DFT results

Compound & Symmetry & Case & Functional & Result & experiment \\
\hline
KZn2(BO3)Cl2 & No. 155 & - & HSE06 & theoretical energy gap 5.53 eV & optical gap = 6.42 eV (UV absorption edge) \\
ZrMnFe & P-3m1 & - & r2SCAN & volume 15.5 Å3/atom & - \\
NaAgAl2Se4 & I-4 & - & HSE06 & theoretical energy gap 2.84 eV & - \\
K2Tl4(CO3)3 & Cm & - & DD-RSH-CAM with spin-orbit coupling & theoretical difference between the lowest direct and fundamental band gaps (E_dir − Eg) in DD-RSH-CAM 0.13 eV & - \\
MnO & No. 194 & - & r2SCAN+U & volume 11.0 Å3/atom & MnO (Fm-3m): volume = 10.96 Å³/atom (diffraction) \\
LuPtSn & No. 189 & - & r2SCAN+rVV10 & shear modulus 63.6 GPa; Young's modulus 164 GPa & - \\
LiAlTe2 & No. 33 & - & r2SCAN & volume 30.3 Å3/atom & - \\
SrMnN2 & No. 122 & - & PBEsol & ΔHf -0.63 eV/atom & - \\
I7Cl & P1 & - & r2SCAN+D4 & magnetization M 0.00 μ_B/atom & - \\
molysite (FeCl3) & No. 148 & - & r2SCAN+U+rVV10 & magnetization M 0.00 μ_B/atom & - \\
Fe3Te & P-3m1 & - & r2SCAN & volume 17.5 Å3/atom & - \\
Na2Zn(SeO4)2·2H2O & P-1 & - & r2SCAN+rVV10 & theoretical energy gap 4.09 eV & - \\
RbMnBr3 & Cmcm & - & r2SCAN+U & energy relative to the most stable decomposition products 24 meV per atom & - \\
Ca7Mn3F20 & No. 10 & - & r2SCAN+U & mass density 3.56 g cm⁻³; energy relative to the most stable decomposition products 18 meV per atom & - \\
Rb2HfO3 & No. 12 & - & r2SCAN & volume 16.8 Å3/atom & - \\
V3GaN & Cmcm & no spin & r2SCAN & mass density 6.68 g cm⁻³; cohesive energy Ec 5.10 eV/atom; N(EF) 0.676 per eV per atom & - \\